Calculated properties

formula, space group, case, functional, unit-cell edge length a [Å], b-axis lattice constant [Å], length of lattice vector c [Å], density ρ [g/cm3], avg. NN distance rNN [Å], minimum distance from H to its nearest neighbors [Å], lab value
BH8NaO7, P-1, -1% (001) biaxial strain, PBE+D3(BJ), 6.548, 6.911, 7.283, 1.820, 1.153, 0.978, "BH8NaO7 (P-1): a = 6.837 Å (single crystal, single-crystal X-ray diffraction, on the paper's own axes); unstrained BH8NaO7 (P-1): density 1.7 g/cm³"